DFT results

Formula; Symmetry; experimental value; Method; Volume [Å^3/atom]
orthorhombic ZrRhGa; Amm2, #38; -; PET-MAD-S 1.6 (machine-learned potential); 16.9
trigonal Hg₂ZnTe₃; P3m1, #156; -; r²SCAN+D3(BJ)-ATM; 32.6
hexagonal FeCo₃Ni₃; P6₃/m, #176; -; DFT (PBEsol); 10.5
A15 Nb₃Pb; -; volume = 18.96 Å³/atom (diffraction); r2SCAN meta-GGA; 19.1
orthorhombic Pd₂S₃; Pmmn, #59; -; HSE06+D3; 21.2
Hf3Zr3Fe8In2; Cm; -; PET-OMat-S (machine-learned potential); 15.4
cubic SrSiS₃; Pm3̄m, #221; -; WC; 19.8
Pb2SBr2; Cmcm; -; rev-vdW-DF2; 31.3
rhombohedral BaAu₃Si; R3m, #160; -; r2SCAN meta-GGA; 23.3
W4Te5S3; Cm; -; optPBE-vdW; 24.1
orthorhombic AuBiTe₃; Cmc2₁, #36; -; DFT (PBEsol); 33.6
orthorhombic Cs₂As₃; Fmmm, #69; -; AM05; 40.7
tetragonal BaGa₄; I4/mmm, #139; volume = 22.48 Å³/atom (diffraction); DFT (PBEsol); 21.7
tetragonal ordered Zr₀.₂₅Ti₀.₇₅N; I4/mmm, #139; -; r²SCAN+rVV10; 10.2
hexagonal SrAuAs; P6̄m2, #187; -; r2SCAN meta-GGA; 25.0
tetragonal Hg₂PoTe; P4/mmm, #123; -; r2SCAN meta-GGA; 29.4
monoclinic Cu₂InSi; P2₁/m, #11; -; r2SCAN meta-GGA; 15.7
orthorhombic ordered MgSe₀.₂₅Te₀.₇₅; Amm2, #38; -; PET-OMAD-S+D3(BJ) (machine-learned potential); 30.2
cubic YSc₃Rh₄Te₄; P4̄3m, #215; -; mBEEF; 20.8
orthorhombic HfAs; Cmcm, #63; -; PET-MAD-S 1.6 (machine-learned potential); 19.3
YPdAs; Pnma; -; r²SCAN+D3(BJ)-ATM; 19.0
orthorhombic Ta₆Mo₂W₃Co; Immm, #71; -; EAM (force field); 16.5
hexagonal LaAu₂In; P6₃/mmc, #194; -; DFT (PBEsol); 23.0
chalcopyrite ZnSnN₂; I4̄2d, #122; -; r2SCAN meta-GGA; 13.5
NiPtAl4; P4/mmm; -; MACE-MPA-0 (machine-learned potential); 16.4
orthorhombic In₃Al₂B₃P₈; P222, #16; -; r2SCAN meta-GGA; 18.5
L12 TiNi₃; -; TiNi3 (P63/mmc): volume = 11.67 Å³/atom (diffraction); DFT (PBEsol); 11.2
Ta3VPt8Ni4; I222; -; r2SCAN meta-GGA; 14.3
TaVIrCo2; Cmmm; -; PET-OMat-S (machine-learned potential); 13.3
orthorhombic ordered Ba₅As₁.₅P₁.₅; Amm2, #38; -; r2SCAN meta-GGA; 36.9
Ir4Rh; R-3m; -; DFT (PBEsol); 13.9
W3Mo2Ge2Si8; C2/m; -; r2SCAN meta-GGA; 13.7